First-principles data

Crystal; Symmetry; System; Theory; Remark; Result; observed
ZnBr2 (zinc dibromide); P-3m1; -; DFT (LDA); without LO-TO splitting; maximum zone-center phonon frequency (no LO-TO splitting) 200 cm⁻¹; -
Bi2TaNbO8; C2; -; DFT (PBEsol); -; CBM effective mass 1.29 m₀; -
Heusler TiCo2Al; -; +3.6% biaxial strain in the (001) plane; EAM (force field); -; volume 14 Å³ per atom; -
Sb2Te; P4/nmm; -; HSE06+D3(BJ); -; average DOS within approximately ±0.2 eV of the Fermi level 0.392 states/eV per atom; -
Cd4S3Se; P-4m2; -; DFT (PBEsol); doubtful; "mean electronic dielectric constant ε∞ 6.849; static refractive index n(0) averaged over directions 2.617"; CdSe0.25S0.75 (alloy, P63mc): refractive index = 2.32 (film, transmission)
CaInGe; C2/m; -; SevenNet-0 (machine-learned potential); -; frequency of the lowest Γ-point optical mode (negative values denote imaginary frequencies) 43.42 cm⁻¹; -
Ba2AlNbO6 (barium aluminum niobate); Fm-3m; +1% uniaxial strain along [111]; DFT (PBEsol); -; volume 13 Å³ per atom; -
Mn3CdN; Pm-3m; -; hybrid DFT (HSE06); not the ground state; compression modulus 97 GPa; -
YVO4 (yttrium orthovanadate); I4_1/amd; -; vdW-DF-cx; -; calculated energy gap 2.9 eV; band gap = 3.8 eV (zircon, single crystal, optical absorption and reflectance)
Ag3BiS4; I-42m; -; DFT (PBEsol); without LO-TO splitting; maximum zone-center phonon frequency (no LO-TO splitting) 261 cm⁻¹; -
Hf2Si3C4Ge; R3m; at 6 GPa; DFT (r2SCAN); -; average DOS within approximately ±0.2 eV of the Fermi level 0.279 states/eV per atom; -
YZrF6; Fm-3m; +0.5% uniaxial strain along [110]; DFT (PBEsol); -; frequency of the lowest Γ-point optical mode (negative values denote imaginary frequencies) 58.68 cm⁻¹; -
Hf4N4AtBr3; Fmm2; -; vdW-DF2; -; CBM effective mass 0.53 m₀; -
CaLaGaSi; Amm2; -; TASK; -; average DOS within approximately ±0.4 eV of the Fermi level 0.328 states/eV per atom; -
TaP; I41md; -2.4% uniaxial strain along [001]; DFT (r2SCAN); without LO-TO splitting; maximum zone-center phonon frequency (no LO-TO splitting) 420 cm⁻¹; unstrained TaP (non-centrosymmetric body-centred tetragonal (NbAs type), I41md): highest zone-centre phonon = 410.9 cm⁻¹ (single crystal, 300 K, polarized micro-Raman)
Mg3Zn2S3Se2; R3m; on the lattice of Cd3Zn2S3Se2; DFT (r2SCAN); -; calculated Eg (direct) 2.351 eV; -
Sr2Y2O5; C2/m; -; DFT (PBEsol); -; formation energy -3.2 eV/atom; -
SrSn2N2; R-3m; -; vdW-DF2; -; frequency of the lowest Γ-point optical mode (negative values denote imaginary frequencies) 52.72 cm⁻¹; -
Sc4SnO8; C2/m; -; DFT (PBEsol); -; compression modulus 116 GPa; -
TaNb5N6; P-62m; -; rMS-RPBEl; -; volume 11 Å³ per atom; -
SrAuO2; C2/m; -; DFT (r2SCAN); -; compression modulus 93 GPa; -
In4Al3N2Sb5; R3m; -; hybrid DFT (HSE06); -; formation energy 0.1 eV/atom; -
Ti3C2Ta; P6_3/mmc; -; DFT (PBEsol); -; volume 13 Å³ per atom; -
Al5As2Sb3; I-4m2; -; DFT (PBEsol); -; "hole effective mass mh* harmonically averaged over directions 0.197 m₀; Voigt–Reuss–Hill shear modulus 32.10 GPa; polycrystalline Young's modulus (Hill) 81.74 GPa; elastic tensor component C11 109.7 GPa; elastic tensor component C12 26.21 GPa"; -